Simulation summary

* LiAg3O2 (space group Ibam), +0.75% biaxial strain in the (001) plane: DFT (PBEsol) lattice constant a 5.965 Å, b-axis lattice constant 9.874 Å, lattice constant c 5.609 Å, density 7.289 g cm⁻³, average distance from each atom to its closest neighbor 2.062 Å, distance from silver to the closest atom in its first coordination shell 2.105 Å; vs observed: LiAg3O2 (Ibam): a = 5.974, b = 9.945, c = 5.694 Å (diffraction, on the paper's own axes); unstrained LiAg3O2 (Ibam): density 7.04 g/cm³
* GeSiO4 (space group Fmmm), at 8 GPa: DFT (PBEsol) mean atomic volume 18.2 Å3/atom
* PbAu4GeP4 (space group Amm2, no. 38), biaxially strained by +0.75% in the (010) plane: PET-OMat-S (machine-learned potential) strain energy 1.567 meV/atom, average in-plane stress (tensile positive) 1.633 GPa
* AlInMgO4 (space group R3m, no. 160), +2% strain along [1-100], no Poisson relaxation: DFT (PBE) average distance from each atom to its closest neighbor 1.969 Å, distance from oxygen to the closest atom in its first coordination shell 1.874 Å, longest O–neighbour distance in the first coordination sphere 2.227 Å